First-principles data

* rhombohedral BiTiO₃ [No. 167]: r2SCAN cell volume per atom 12.1 Å³ per atom
* trigonal B₃PAsSb [No. 156]: revPBE cell volume per atom 14.8 Å³ per atom
* monoclinic ordered Ba₀.₅Ca₀.₅TiO₃ [No. 6]: PBEsol cell volume per atom 12.2 Å³ per atom
* TlPbI3 [Pm-3m]: PBE cell volume per atom 50.9 Å³ per atom [observed: TlPbI3 (Cmcm): volume = 40.81 Å³/atom (diffraction)]
* rhombohedral CdMnSe₂ [No. 166], uniaxially strained by +0.75% along [0001]: MACE-MPA-0 (machine-learned potential) cell volume per atom 22.2 Å³ per atom
* rhombohedral ordered In₀.₅Ga₀.₅Te [No. 160]: PBEsol+D3(BJ) cell volume per atom 30.2 Å³ per atom
* ZrNbC2 [P4/mmm]: PBE cell volume per atom 12.1 Å³ per atom
* rhombohedral Sb [R-3m], -3% biaxial strain in the (10-10) plane: PET-OMat-S (machine-learned potential) cell volume per atom 30.9 Å³ per atom [observed: unstrained Sb (R-3m): volume = 29.99 Å³/atom (78 K, diffraction)]
* hexagonal RhTe (rhodium monotelluride) [No. 186]: PBE cell volume per atom 24.5 Å³ per atom [observed: RhTe (P63/mmc): volume = 19.51 Å³/atom (diffraction)]
* monoclinic ordered Sn₀.₂₅Ge₀.₅Si₀.₂₅O₂ [No. 12], uniaxially strained by -1% along [001]: MACE-MPA-0 (machine-learned potential) cell volume per atom 9.9 Å³ per atom
* tetragonal SrMg₂N₂ [No. 99], uniaxially strained by -0.5% along [100]: PBEsol cell volume per atom 16.1 Å³ per atom
* tetragonal Ba₂Zr₂N₃F₃ [No. 99], -1.5% (001) biaxial strain: PBE cell volume per atom 17.3 Å³ per atom
* YbNiSb [F-43m], -1.2% biaxial strain in the (001) plane: PBEsol cell volume per atom 20.1 Å³ per atom [observed: unstrained YbNiSb (F-43m): volume = 20.23 Å³/atom (diffraction)]
* orthorhombic ordered Mo₀.₇₅W₀.₂₅Se₂ [No. 25], +0.75% (010) biaxial strain: CHGNet 0.3.0+D3(BJ) (machine-learned potential) cell volume per atom 20.0 Å³ per atom
* trigonal ZrSnS₃Se [No. 156]: PET-OMAD-S+D3(BJ) (machine-learned potential) cell volume per atom 21.5 Å³ per atom
* trigonal CdGe₂Br₆ [No. 164]: rVV10 cell volume per atom 29.8 Å³ per atom
* monoclinic Co₂SSb₂O [No. 6]: PET-OMAD-S (machine-learned potential) cell volume per atom 15.1 Å³ per atom
* BiSb3SeTe5 [Cm]: PBE+D3(BJ) cell volume per atom 30.4 Å³ per atom
* trigonal LiAgB₂C₂ [No. 164]: MACE-MPA-0 (machine-learned potential) cell volume per atom 9.1 Å³ per atom
* cubic TbNi₄As₁₂ [No. 204]: PBE cell volume per atom 18.0 Å³ per atom
* wurtzite gallium(III) arsenide: PET-OMAD-S (machine-learned potential) cell volume per atom 22.7 Å³ per atom [observed: GaAs (F-43m): volume = 22.59 Å³/atom (diffraction)]
* orthorhombic TiRuIr₂Si₈ [No. 65], under an applied pressure of 12 GPa: PBEsol cell volume per atom 14.1 Å³ per atom
* orthorhombic TaOS [No. 31], under an applied pressure of 1.5 GPa: PBEsol cell volume per atom 15.1 Å³ per atom
* hexagonal YTe (yttrium monotelluride) [No. 194]: PBE cell volume per atom 29.7 Å³ per atom [observed: YTe (Fm-3m): volume = 28.30 Å³/atom (diffraction)]
* P [Cmce], at 1 GPa: LDA cell volume per atom 16.8 Å³ per atom [observed: P (Cmce) at ambient pressure: volume = 19.03 Å³/atom (293 K, diffraction)]
* orthorhombic TaW₃S₈ [No. 25], under an applied pressure of 8 GPa: PBE+D3(BJ) cell volume per atom 16.0 Å³ per atom
* orthorhombic Li₂Sn₂O₅ [No. 37]: MACE-MPA-0 (machine-learned potential) cell volume per atom 15.7 Å³ per atom
* rhombohedral YSc₂Ga₂N₅ [No. 166]: PBEsol cell volume per atom 11.0 Å³ per atom
* monoclinic ordered Zr₀.₂₅Ti₀.₇₅Si [No. 6], +2.4% (001) biaxial strain: PET-OMAD-S (machine-learned potential) cell volume per atom 15.7 Å³ per atom
* tetragonal ordered In₀.₆Ga₀.₄As [No. 119]: GFN1-xTB (tight binding) cell volume per atom 25.7 Å³ per atom
* body-centered cubic elemental silver: r2SCAN cell volume per atom 17.5 Å³ per atom [observed: Ag (Fm-3m): volume = 17.05 Å³/atom (293 K, diffraction)]
* hexagonal HfWN₂ [No. 187], under an applied pressure of 8 GPa: PBEsol cell volume per atom 10.4 Å³ per atom